Calculated properties

crystal & symmetry & system & functional & remark & volume [Å³ per atom] & experiment \\
\hline
monoclinic HgCd3S3Te & Cm, #8 & - & Stillinger-Weber (force field) & - & 26.9 & - \\
monoclinic AlB5P6 & Cm, #8 & - & GFN1-xTB (tight binding) & - & 13.5 & - \\
wurtzite CdS & - & - & DFT (PBEsol) & - & 24.8 & volume = 25.12 Å³/atom (diffraction) \\
beta-PbO2 & P42/mnm & - & DFT (r2SCAN) & - & 14.2 & volume = 13.88 Å³/atom (diffraction) \\
Fe2YSi2 & I4/mmm & - & SevenNet-l3i5 (machine-learned potential) & - & 15.0 & - \\
hexagonal Ti2CO & P-6m2, #187 & - & PBEsol+U & - & 10.6 & - \\
cubic Zn4WO7 & F-43m, #216 & under biaxial strain of -2% in the (111) plane & SevenNet-l3i5 (machine-learned potential) & - & 13.4 & - \\
V2MoRu & Fm-3m & at 3 GPa & MACE-MPA-0 (machine-learned potential) & - & 13.9 & - \\
trigonal CuNiSn2 & P-3m1, #164 & - & PET-OMat-S (machine-learned potential) & - & 18.3 & - \\
monoclinic HfTi2V3N6 & C2/m, #12 & +2% strain applied along the [001] axis & DFT (PBEsol) & - & 9.4 & - \\
tetragonal Pb2GaSbO6 & P4/mmm, #123 & - & MACE-MPA-0 (machine-learned potential) & - & 13.2 & - \\
hcp Ti & - & - & DFT (PBE) & - & 17.4 & volume = 17.66 Å³/atom (diffraction) \\
tetragonal PbBiSbTe4 & I-4m2, #119 & - & DFT (LDA) & - & 34.3 & - \\
orthorhombic PbSi2Ge3 & F222, #22 & - & PET-MAD-S 1.6 (machine-learned potential) & - & 24.6 & - \\
InOBr & Pmmn & +4.5% uniaxial strain along [010] & vdW-DF-cx & - & 22.5 & - \\
trigonal PbZn5Se3Te3 & P3m1, #156 & - & r2SCAN+rVV10 & - & 27.3 & - \\
CdSnSbBi & Pmm2 & - & DFT (LDA) & doubtful: it relaxed to a cell whose proportions differ from the given one's by over 8% & 27.3 & - \\
monoclinic ZnSiO3 & Cm, #8 & -2% strain applied along the [001] axis & rigid-ion Morse (force field) & - & 10.0 & unstrained ZnSiO3 (C2/c): volume = 11.05 Å³/atom (diffraction) \\
tetragonal CaBi2Pb & P4/mmm, #123 & -0.5% strain applied along the [100] axis & TPSS & - & 30.6 & - \\
cubic Si & I-43m, #217 & under 1.5 GPa pressure & SCC-DFTB (tight binding) & - & 22.0 & Si (Fd-3m) at ambient pressure: volume = 20.02 Å³/atom (300 K, diffraction) \\
monoclinic MnCoSb2As2 & Pm, #6 & under 8 GPa pressure & DFT (PBE) & - & 17.0 & - \\
orthorhombic Al2Se2ClBr & Pmm2, #25 & - & PBE+D3(BJ) & - & 22.6 & - \\
CuAu-I GaAlAs2 & - & +2% strain applied along the [001] axis & PET-OMat-S (machine-learned potential) & - & 23.9 & - \\
tetragonal Pb2ZrTiO6 & P4mm, #99 & - & DFT (PBE) & - & 14.3 & - \\
monoclinic ZrTiSn2S8 & C2/m, #12 & under biaxial strain of -1.2% in the (001) plane & DFT (r2SCAN) & - & 22.5 & - \\
orthorhombic Ti2ZnSn & Pmmm, #47 & - & DFT (PBEsol) & - & 16.7 & - \\
In3Ga2N2As3 & R3m & - & DFT (PBE) & - & 21.7 & - \\
tetragonal Cr2MnF12 & I-42d, #122 & - & PBE+U & - & 15.4 & - \\
orthorhombic SnGeSi2O8 & Cmm2, #35 & +3.6% strain applied along the [100] axis & DFT (PBEsol) & - & 9.5 & - \\
BaSrHfZrO6 & F-43m & - & r2SCAN+D3(BJ)-ATM & - & 14.3 & - \\
cubic In & Pm-3m, #221 & under 1 GPa pressure & DFT (PBE) & - & 28.6 & In (I4/mmm) at ambient pressure: volume = 26.14 Å³/atom (diffraction) \\
rhombohedral Sn2Ge2SSe3 & R-3m, #166 & - & PET-MAD-S 1.6 (machine-learned potential) & - & 24.2 & - \\